First-principles data

the study of adsorption in HSE06 (starting from r²SCAN's structures) run on α-Ga2O3 in R-3c, (0001) surface finished: DFT-HSE06 adsorption energy of atomic hydrogen = 0.47 eV
DFT (r2SCAN) run on Ni4Cu3Si in I4/mmm finished: root mean square Fermi velocity = 5.54 10⁵ m/s, plasma frequency for light polarized along a = 4.79 eV, plasma frequency along the b axis = 4.79 eV, intraband plasma frequency for c-axis polarisation = 6.43 eV
DFT (r2SCAN) run on Ta-V-Cr-Al compound Ta₃VCr₇Al in P3m1, No. 156, (0001)-oriented surface, treated as non-magnetic finished: surface energy = 2.88 J m⁻²
DFT (r2SCAN) run on scandium iron silicide (Sc₃FeSi₃) in C2/m, No. 12 finished: total magnetic moment per atom = 0.00 μ_B/atom
a learned potential, at 300 K with vibrations, on a structure that the potential relaxed and DFT didn't run on titanium vanadium carbide (Ti₂V₃C₄) in C2/m, No. 12 finished: volume at 300 K from a machine-learned potential including vibrational effects = 10.29 Å3/atom
r²SCAN+rVV10, harmonic run on potassium indium telluride (K₂In₂Te₃) in C2/m, No. 12 finished: lowest Γ-point optical phonon frequency (r2SCAN, negative if imaginary) = 43 1/cm, highest q = 0 phonon frequency from the analytic part of the r2SCAN dynamical matrix = 196 1/cm, softest cell-doubling zone-boundary phonon in r2SCAN (imaginary frequencies given as negative) = 24 1/cm, largest imaginary phonon frequency (r2SCAN, given as negative, 0 if none) = 0 1/cm, maximum phonon wavenumber at the r2SCAN level = 196 1/cm, r²SCAN mean phonon frequency = 99 1/cm
r²SCAN+rVV10 run on samarium telluride (Sm₂Te₃) in Immm, No. 71 finished: modulus of rigidity (G) = 21 GPa, E-modulus = 51 GPa
DFT (r2SCAN) run on ReB2-type MnB2 in P63/mmc finished: K0 = 261 GPa; vs measured: MnB2 (P6/mmm): bulk modulus = 169.9 GPa (powder, X-ray diffraction in a diamond anvil cell)
DFT (r2SCAN) run on yttrium iron gallium carbide (Y₂Fe₁₄Ga₃C₂) in C2/m, No. 12 finished: V/N = 13.2 Å3/atom
r²SCAN+rVV10 run on pyrochlore Y2Ge2O7 in Fd-3m, (110) surface finished: ionisation potential from a semi-local functional = 5.83 eV, E_vac − E_CBM (semilocal DFT) = 1.66 eV
DFT (r2SCAN) run on (010) Cu₂ZnSiTeS₃ surface in Cm, No. 8 finished: surface energy = 0.48 J m⁻²
DFT (r2SCAN) run on Zr-V-Mo compound ZrVMo in Imma, No. 74, (011)-oriented surface finished: work function = 2.99 eV
hybrid DFT (HSE06) run on Ba₂ZnTeO₆ in R-3m, No. 166 finished: theoretical bandgap = 4.00 eV; vs measured: band gap = 3.52 eV (12-layer polytype, powder, UV-visible absorption)
DFT (r2SCAN) run on gadolinium indium tantalum oxide (Gd₃InTa₁₂O₃₆) in Cm, No. 8 (remark: the magnetic order is undecided) finished: maximum atomic magnetic moment μ_max = 6.88 Bohr magnetons, magnetisation μ0M = 0.13 T, energy of the lowest non-ferromagnetic order relative to the ferromagnetic state = 0.0 meV per magnetic atom
DFT (r2SCAN) run on iron boride (Fe₅B₃) in I4/mcm, No. 140 finished: maximum atomic magnetic moment μ_max = 2.43 Bohr magnetons, magnetisation μ0M = 1.89 T, modulus of the electron spin polarization P(EF) = 19 %, energy of the lowest non-ferromagnetic order relative to the ferromagnetic state = 103 meV per magnetic atom
the study of a defect in DD-RSH-CAM (with r²SCAN+rVV10's lattice and size correction) run on cadmium zinc selenide (Cd₃ZnSe₄) in P-43m, No. 215, Se vacancy finished: distance of the deepest anion-vacancy transition level from the closest band edge in DD-RSH-CAM = 0.94 eV, depth of the defect donor level below the conduction band edge (DD-RSH-CAM functional) = 0.94 eV
DFT-PBEsol run on (100) NaCl-type CrC surface finished: surface energy = 1.18 J m⁻²
r²SCAN+rVV10 run on zirconium nitride (Zr₅N₂) in C2/c, No. 15, (331)-oriented surface finished: surface energy = 2.31 J m⁻²
DFT (r2SCAN) run on (10-14) Hf₂CN surface in R-3m, No. 166 finished: H₂O adsorption energy ΔE_ads in the molecular state from r2SCAN = -0.77 eV
hybrid DFT (HSE06) run on Mg₂Al₂Se₄S in P-3m1, No. 164 finished: theoretical bandgap = 2.40 eV
DFT (r2SCAN) run on hafnium zirconium nitride (HfZr₅N₅) in C2/m, No. 12, interstitial Fe atom finished: single-atom iron binding energy in the host = -3.15 eV, excess volume of the cell with one added Fe atom over the pristine cell = 10.7 Å^3, ΔM_tot of the cell on adding one Fe atom = 0.00 Bohr magnetons
r²SCAN+rVV10 run on Rb₂RuONI₅ in Pnma, No. 62 finished: modulus of rigidity (G) = 7 GPa, E-modulus = 18 GPa
r²SCAN+U run on Co₂(AsO₄)(OH) in Pnnm, No. 58 finished: K0 = 91 GPa
DFT (r2SCAN) run on 1:2 ordered perovskite Ba₃CaNb₂O₉, neutral Nb vacancy, Nb-rich regime finished: E_form = 14.11 eV
DFT (r2SCAN) run on CaTh31 in Pm-3m finished: formation energy from the elements = 0.03 eV atom⁻¹
DFT (r2SCAN) run on Mg-Pt-Zn compound MgPtZn in Cmcm, No. 63, (021)-oriented surface finished: surface energy = 1.09 J m⁻²
r²SCAN+rVV10 run on Sb3AsTe3 in R-3m, (0001) surface finished: work function = 4.31 eV
hybrid DFT (HSE06) run on strontium copper iron oxide (Sr₁₆Cu₇FeO₂₈) in P1, No. 1 finished: V/N = 13.9 Å3/atom
r²SCAN+rVV10 run on thallium scandium sulfide (TlScS₂) in P6₃/mmc, No. 194 finished: formation energy from the elements = -1.61 eV atom⁻¹
DFT (r2SCAN) run on (010) CaB₂C₆ surface in Fmm2, No. 42 finished: work function = 2.46 eV
r²SCAN+rVV10 run on Pb₂Sb₂Te₅ in P-3m1, No. 164 finished: calculated density = 7.13 g/cm^3, energy relative to the most stable decomposition products = 10 meV atom⁻¹, cohesive energy Ec = 2.96 eV atom⁻¹
r²SCAN+rVV10 run on Bi₂AsSe₂ in C2/m, No. 12 finished: modulus of rigidity (G) = 21 GPa, E-modulus = 53 GPa